First-principles data

According to HSE06, AlCdSbTe (R3m) has a calculated least direct gap of 1.78 eV and a calculated band gap with spin-orbit coupling of 1.52 eV.
According to r²SCAN+U, VY₃O₆ (R-3) has a calculated least direct gap of 1.57 eV.
According to HSE06, Bi2(TeO4)(TeO3)2 (C2/c) has a calculated least direct gap of 4.23 eV, a density of 6.21 g/cm³ and an energy above competing phases of 65 meV/atom.
According to HSE06, RbSc5Te8 (C2/m) has a calculated least direct gap of 1.23 eV.
In experiments on ZnSnP2 (I-42d), the band gap is 1.6 eV (chalcopyrite, direct, approximate value). At the HSE06 level, chalcopyrite zinc tin phosphide shows a calculated least direct gap of 1.68 eV.
According to HSE06, Pb₃Sr₂O₈ (C2/m) has a calculated least direct gap of 2.65 eV.
At the HSE06 level, half-Heusler PdScSb shows a calculated least direct gap of 1.44 eV.
As measured, SrP2 (P21/c) has a smallest direct gap of 1.5 eV (UV-vis spectroscopy). At the HSE06 level, SrP₂ (Pna2₁) shows a calculated least direct gap of 1.83 eV.
According to HSE06, RaMn2As2 (I4/mmm) has a calculated least direct gap of 1.39 eV.
According to HSE06, V₂OF₅ (P1) has a calculated least direct gap of 3.09 eV, a density of 3.30 g/cm³ and an energy above competing phases of 3 meV/atom.
According to HSE06, Ca₃K₂Si₃O₁₀ (P-1) has a calculated least direct gap of 5.98 eV, a density of 2.96 g/cm³ and an energy above competing phases of -1 meV/atom.
At the HSE06 level, ZrGe₂O₆ (P-31m) shows a calculated least direct gap of 5.50 eV and a calculated band gap with spin-orbit coupling of 5.32 eV.